First-principles data

With DFT (r2SCAN), we obtain for monoclinic scandium gallium oxide (ScGaO₃) (C2/m) (remark: doubtful: it includes the strain energy of another functional's geometry) an energy of formation of -2.98 eV per atom.
With DFT-PBE, we obtain for orthorhombic strontium tungsten oxide (Sr₂WO₅) (Pnma) an energy of formation of -2.72 eV per atom.
Calculations on cubic CsRbAuInCl₆ (F4̄3m) with PET-MAD-S 1.6 (machine-learned potential) yield an energy of formation of -1.52 eV per atom.
Calculations on GaB5N4P2 (P3m1) with PET-OMat-S (machine-learned potential) (remark: doubtful: it includes the strain energy of another functional's geometry) yield an energy of formation of 0.12 eV per atom.
With DFT (r2SCAN), we obtain for trigonal W-Co-Cu compound WCo₂Cu (P3m1) (remark: doubtful: it includes the strain energy of another functional's geometry) an energy of formation of 0.34 eV per atom.
With DFT (r2SCAN), we obtain for hexagonal Y-Zn compound YZn₅ (P6/mmm) (remark: doubtful: it includes the strain energy of another functional's geometry) an energy of formation of -0.34 eV per atom.
With DFT (r2SCAN), we obtain for orthorhombic CoIrGeSi (Pmn2₁) (remark: doubtful: it includes the strain energy of another functional's geometry) an energy of formation of -0.38 eV per atom.
With DFT-PBE, we obtain for monoclinic HfSiO₄ (hafnium silicate) (C2) an energy of formation of -3.06 eV per atom. Measurements on HfSiO4 (I41/amd) find a formation enthalpy of -2050 kJ/mol (powder, 298 K, drop solution calorimetry).